First-principles data

| Crystal | Space group | System | Functional | Remark | Result | observed |
|---|---|---|---|---|---|---|
| ScMnO3 | P21/c | - | DFT (r2SCAN) | not the ground state | cell length a 5.045 angstrom; b lattice parameter 5.393 angstrom; lattice parameter c 8.922 angstrom; crystallographic density D_x 4.709 g/cm³; ⟨d_NN⟩ 1.947 angstrom; β (conventional cell) 120.8 degrees | a = 5.053 Å (293 K, on the paper's own axes); ScMnO3 (P63cm): density = 4350 kg/m³ |
| B5AlN4P2 | R3 | (0001) plane strained biaxially by -0.5% | hybrid DFT (HSE06) | - | cell length a 4.909 angstrom; lattice parameter c 15.15 angstrom; crystallographic density D_x 3.136 g/cm³; ⟨d_NN⟩ 1.614 angstrom; shortest B–neighbor distance in the first coordination shell 1.466 angstrom; maximum first-shell bond length around boron 1.699 angstrom | - |